DFT results

We ran HSE on the (11-20) facet of SnGe$_2$S$_3$ (P3m1, No. 156) (5.8 Å film) and found that its electron affinity is 3.81 eV.
We ran GGA-PBEsol on the (001) facet of ZrGe$_2$ (Cmcm, No. 63) (5.7 Å film) and found that its mean distance to the nearest neighbour is 2.633 Å, its distance between the film's outermost nuclei is 3.920 Å and its shortest distance between two atoms is 2.506 Å.
We ran GGA-PBE on the (11-20) facet of LiZnSb (P6$_3$mc, No. 186) (4.3 Å film) and found that its electron affinity is 3.20 eV.
We ran PET-OMat-S (machine-learned potential) on HfZr$_5$N$_6$ (C2/m, No. 12) and found that its volume is 12.1 Å³ per atom.
When a neutral vacant Fe site in L12 Pd$_3$Fe (Pm-3m, No. 221) (32-atom cell) is calculated with r²SCAN (remark: doubtful), the net spin moment of the cell is 31.11 μB.
When the (100) surface of GaAlP2 (Pmn21) (7.7 Å film) is calculated with GGA-PBEsol, the electron affinity is 3.91 eV.
We ran GGA-PBEsol on Pb4Si4C5Ge3 (Pm) and found that its formation energy is 0.72 eV per atom.
When the (001) facet of orthorhombic SnF$_2$ (12.3 Å film) is calculated with HSEsol, the calculated band gap is 4.39 eV.
We ran HSE on the (11-20) facet of Al$_2$PAs (R3m, No. 160) (7.9 Å film) and found that its calculated band gap is 1.91 eV.
We ran GGA-PBEsol on a sheet of BN (P-6m2) (2 layers) (remark: doubtful) and found that its electron affinity is 1.66 eV. Measurements on BN (cubic, F-43m) find an electron affinity of -0.3 eV.
We ran GGA-PBEsol on the (110) facet of CoNi$_2$Al$_3$ (P4/mmm, No. 123) (8.0 Å film) and found that its surface energy is 2.01 J/m².
We ran GGA-PBEsol on a neutral S self-interstitial in Cd$_6$ZnS$_7$ (P1, No. 1) (28-atom cell) and found that its largest shift of a host atom is 1.119 Å.
When a two-dimensional structure of Ge$_2$SSe (Pmc2$_1$, No. 26) (1 layer) is calculated with SCAN (remark: doubtful: it includes the strain energy of another functional's geometry), the formation energy is -0.15 eV per atom.
We ran RPBE on Sc$_2$GaAl$_3$N$_6$ (C2/m, No. 12) (remark: doubtful: it includes the strain energy of another functional's geometry) and found that its energy of mixing from ScAlN2 and GaAlN2 in the R-3m structure is 1.271 meV/atom.
When a Bi dopant on a Mo site (site 2 of 2) in Mo$_3$WS$_8$ (Imm2, No. 44) (1 in 6) is calculated with optB88-vdW (remark: doubtful), the net spin moment of the cell is 0.001 μB and the largest spin moment on one atom is 0.000 μB.
We ran LDA on CuCrS$_2$ (R3m, No. 160) (under +3% of biaxial strain in the (0001) plane) and found that its largest spin moment on one atom is 2.664 μB. When unstrained CuCrS2 (R3m) is measured, the ordered moment is 2.37 μB (for Cr, by neutron diffraction).
We ran GGA-PBE on a neutral vacant Pd site in AuCu3-type ScPd$_3$ (32-atom cell) (remark: doubtful) and found that its density of states within about 0.4 eV of the Fermi level is 0.500 states/eV per atom.
We ran EAM (force field) on NiCu$_2$ (C2/m, No. 12) and found that its volume is 11.6 Å³ per atom.
We ran GGA-PBE on a Cu dopant on a Zn site in HgZnSeTe (R3m, No. 160) (1 in 7) (remark: doubtful) and found that its net spin moment of the cell is 0.230 μB and its largest spin moment on one atom is 0.045 μB.
We ran PBE+D3(BJ) on TiMoSe$_4$ (Pmma, No. 51) and found that its volume is 20.2 Å³ per atom.
We ran PET-OMat-S (machine-learned potential) on InAuCuSb (P3m1, No. 156) and found that its bulk modulus is 79 GPa.
We ran SCC-DFTB+LJ (tight binding) on a substitutional N atom in a sheet of C (under +1.5% of biaxial strain in its plane, 5.56% N) (remark: doubtful: the moment doesn't fit the electron count, so bands are partly filled on this k-mesh) and found that its net spin moment of the cell is 0.537 μB and its largest spin moment on one atom is 0.084 μB.
When NbW3Ti2C6 (C2/m) is calculated with GGA-PBE, the density of states within about 0.4 eV of the Fermi level is 0.359 states/eV per atom.
When a neutral Cu interstitial in NbWSe2Te2 (P-6m2) (24-atom cell) is calculated with LDA (remark: doubtful), the density of states within about 0.4 eV of the Fermi level is 0.347 states/eV per atom.